1. chalcopyrite GaAgS2, (110)-oriented surface, thickness t = 10.0 Å: GGA-PBEsol computed minimum vertical band gap 1.683 eV; vs experiment: bulk GaAgS2 (I-42d): band gap = 2.58 eV
2. ordered GaP0.5As0.25Sb0.25 (space group No. 8), (010)-oriented surface, thickness t = 8.0 Å: HSE06@PBE computed minimum vertical band gap 2.048 eV
3. Ga2AlN3 (space group Imm2): HSE06@PBE computed minimum vertical band gap 3.779 eV; vs experiment: Ga2AlN3 (alloy, P63mc): band gap = 4.09 eV (film, photoluminescence peak)
4. InSr2PO6 (space group No. 225): HSE06@PBE computed minimum vertical band gap 3.287 eV
5. Cd2AsBr (space group R3m), sheet, 1 layer: HSE computed minimum vertical band gap 0.637 eV
6. ordered Mg0.5Zn0.5O (space group No. 123), (110)-oriented surface, thickness t = 17.0 Å: r²SCAN computed minimum vertical band gap 3.457 eV; vs experiment: Mg0.5Zn0.5O (alloy, P63mc): band gap = 4.5 eV (film)
7. ordered Sn0.75Ge0.25Se2 (space group No. 164), ultrathin sheet, 1-layer slab: PBE+D3(BJ) computed minimum vertical band gap 0.529 eV
8. ordered Mg0.75Zn0.25O (space group No. 12), (010)-oriented surface, thickness t = 4.5 Å: HSE computed minimum vertical band gap 2.073 eV
9. BiSeI (space group Pnma), (010) surface, 4.2 Å film: HSEsol computed minimum vertical band gap 2.788 eV; vs experiment: BiSeI (Pnma): smallest direct gap = 1.39 eV (film, room-temperature photoluminescence peak)
10. GaSc2N3, slab model of the (10-10) surface, roughly 8 Å in thickness, a {211} face of the cubic parent, outermost scandium substituted with aluminum: GLLB-SC computed minimum vertical band gap 2.269 eV
11. θ-Al2O3 (space group No. 12), (110)-oriented surface, thickness t = 11.4 Å: PBE+D3(BJ) computed minimum vertical band gap 3.294 eV; vs experiment: bulk Al2O3 (hR10, R-3c): band gap = 8.7 eV (ceramic, >99% purity)
12. rhombohedral GeSe (space group No. 160), ultrathin sheet, 2-layer: HSE06@PBE computed minimum vertical band gap 2.070 eV; vs experiment: GeSe (Pnma): smallest direct gap = 1.52 eV (nanostructure, 4 layers, diffuse reflectance)
13. ordered Cs0.5K0.5Br (space group No. 166), (11-20)-oriented surface, thickness t = 5.0 Å: PBE+D3(BJ) computed minimum vertical band gap 4.135 eV
14. CsCl-type CsBr, (110)-oriented surface, thickness t = 15.0 Å: HSE06@PBE computed minimum vertical band gap 5.073 eV; vs experiment: bulk CsBr (Pm-3m): band gap = 7.18 eV
15. Ag3LiCl4 (space group No. 12), (100)-oriented surface, thickness t = 6.4 Å: MS2 computed minimum vertical band gap 2.334 eV
16. monoclinic ZrO2 (space group No. 14): HSE06@PBE computed minimum vertical band gap 5.601 eV; vs experiment: smallest direct gap = 5.3 eV (monoclinic, electron energy loss spectroscopy)
17. ordered Mg0.5Zn0.5Te (space group No. 156), (11-20)-oriented surface, thickness t = 4.4 Å: WC computed minimum vertical band gap 3.024 eV
18. Ga2InAs3 (space group No. 44), (010)-oriented surface, thickness t = 6.2 Å: HSE03 computed minimum vertical band gap 1.328 eV
19. Zn2PI (space group No. 160), ultrathin sheet, 3-layer: PBE+D3(BJ) computed minimum vertical band gap 0.979 eV
20. B2 KCl (space group Pm-3m), (110) surface, 7.9 Å film: PBE0@PBE computed minimum vertical band gap 6.161 eV; vs experiment: bulk KCl (Fm-3m): band gap = 8.7 eV (single crystal, direct)
21. PdRb2C2 (space group No. 164), (11-20)-oriented surface, thickness t = 8.0 Å: HSE06@PBE computed minimum vertical band gap 1.934 eV; vs experiment: bulk PdRb2C2 (P-3m1): smallest direct gap = 2.77 eV (powder, diffuse reflectance)
22. Ga2InP3 (space group No. 44), (100)-oriented surface, thickness t = 7.9 Å: r²SCAN computed minimum vertical band gap 1.676 eV
23. zinc blende GaN: r²SCAN computed minimum vertical band gap 2.168 eV; vs experiment: band gap = 3.28 eV (zincblende, 0 K)
24. ordered Ga0.8Al0.2P (space group No. 119), (100)-oriented surface, thickness t = 7.8 Å: LDA computed minimum vertical band gap 1.613 eV